DFT results

crystal & space group & case & functional & remark & result & lab value \\
\hline
zinc-blende GaP & F-43m & - & r2SCANh & - & calculated direct gap E$_{g}$^dir 2.93 eV; calculated SOC-corrected band gap 2.29 eV; D$_{calc}$ 4.14 g/cc; E$_{hull}$ (compound itself excluded from the hull) -486 meV/atom & smallest direct gap = 2.78 eV (zincblende, 300 K, at zone centre), band gap = 2.26 eV (300 K), density = 4.13 g/cm³ (theoretical density) \\
hexagonal MnPtGa & P6$_{3}$/mmc & - & DFT (r2SCAN) & - & highest magnetic moment on any atom 4.04 μB; magnetization 1.05 T; Fermi-level spin polarization magnitude 2 %; FM stabilisation energy against the most favourable competing order 40 meV per magnetic atom & net moment = 1.1 μB/atom (saturated by a field of about 0.5 T along c, from 2 to 50 K, by magnetometry, on a single crystal) \\
K$_{2}$Mn$_{3}$Br$_{8}$ & R$\bar{3}$m & - & r2SCAN+U+rVV10 & - & fraction of the positive contribution to thermal expansion canceled by modes with negative Grüneisen parameters at 300 K (r2SCAN+U) 0.00 %; fully quasiharmonic direction-averaged coefficient of linear thermal expansion at 300 K (r²SCAN+U) 24.7 ppm/°C; modulus of elasticity E multiplied by the square of the vdW-corrected r2SCAN+U mean linear expansivity α$_{L}$ at 300 K 11.6 J/(m³ K²) & - \\
K2ZrTe3 & P21/c & - & r2SCAN+rVV10 & - & D$_{calc}$ 4.29 g/cc; E$_{hull}$ (compound itself excluded from the hull) 10 meV/atom; cohesive energy per atom 3.76 eV per atom & - \\
ZrSnO3 & R-3 & (0001) surface & r2SCAN+rVV10 & - & surface energy 0.12 J/m^2 & - \\
HoFeO3 & Pnma & - & r2SCAN+U & 4f moments left out & magnetization M 0.00 μB/atom & saturation moment per atom = 0.0082 μB (orthoferrite, in a saturating field, weak ferromagnetic moment of canted antiferromagnet) \\
ZnInAsSe & Pmn2$_{1}$ & temperature: 600, bands: hse06, carriers: holes, doping: 19 & r2SCAN's bands fitted to HSE06's (with spin-orbit coupling) & - & SOC-included HSE06 gap of the input bands 1.07 eV & - \\
NbP & I4$_{1}$md & - & DFT (r2SCAN) & - & cell volume per atom 16.0 Å^3/atom & - \\
ZnSiAsP & Cc & (20$\bar{1}$) slab & DFT (r2SCAN) & - & surface energy 0.87 J/m^2 & - \\
YMgSn & I4/mmm & - & Meep, on r2SCAN & - & wire-grid polarizer extinction ratio at 365 nm 31.2 dB; wire-grid transmittance T at λ = 365 nm 65 % & - \\
AgZn$_{2}$AlSe$_{4}$ & I$\bar{4}$ & - & TASK & - & calculated energy difference ΔE$_{g}$ between the smallest direct and fundamental band gaps in TASK 0.00 eV & - \\
Sr$_{3}$Ge$_{6}$O$_{9}$N$_{4}$ & P3 & - & DFT (r2SCAN) & - & cell volume per atom 14.6 Å^3/atom & - \\
Ho$_{6}$WO$_{12}$ & R$\bar{3}$ & - & DFT (r2SCAN) & 4f moments left out & magnetization M 0.00 μB/atom & - \\
ordered AlSe$_{0.5}$S$_{0.5}$ & P3m1 & - & r2SCAN with independent particles and HSE06's gap & - & difference in optical absorption threshold between polarizations 0.59 eV; ε$_{∞}$ (IPA) 8.38; photovoltaic efficiency limit for an absorber thickness of 500 nm 28.2 %; α at λ = 589 nm 25.19 per μm & - \\
Pd7B3 & P63mc & - & DFT (r2SCAN) & - & modulus of rigidity (G) 56 GPa; E-modulus 153 GPa & - \\
Ba4FeTaO8 & Cmmm & - & r2SCAN+U & - & modulus of rigidity (G) 53 GPa; E-modulus 137 GPa & - \\
Sb$_{2}$Si$_{2}$Te$_{5}$ & P$\bar{3}$m1 & - & r2SCAN+D4 & - & D$_{calc}$ 5.97 g/cc; E$_{hull}$ (compound itself excluded from the hull) 182 meV/atom & - \\
Ba$_{4}$Ge$_{2}$Te$_{5}$Se$_{3}$ & P1 & - & hybrid DFT (HSE06) & - & calculated direct gap E$_{g}$^dir 1.45 eV; calculated SOC-corrected band gap 1.30 eV & - \\
Ta2Nb2AuC3 & P63/mmc & - & DFT (r2SCAN) & - & formation energy from the elements -0.59 eV per atom & - \\
Nb$_{2}$PdS$_{6}$ & C2/m & - & r2SCAN+rVV10, from the Fermi surface & - & directionally averaged Drude plasma energy 1.65 eV & - \\
MgF$_{2}$ & Pbcn & - & first-order quasi-harmonic phonons in HSE06 (with r2SCAN's k-mesh correction) & - & fraction of the positive contribution to thermal expansion canceled by modes with negative Grüneisen parameters at 300 K (HSE06) 0.00 % & - \\
ScGa & Pm$\bar{3}$m & - & DFT (r2SCAN) & - & formation energy from the elements -0.63 eV per atom & - \\
Ag$_{3}$P$_{11}$ & Cm & - & hybrid DFT (HSE06) & - & calculated direct gap E$_{g}$^dir 1.86 eV & - \\
BaCu$_{2}$O$_{2}$ & I4$_{1}$/amd & (100) slab & DFT (r2SCAN) & may be polar & surface energy 0.86 J/m^2 & - \\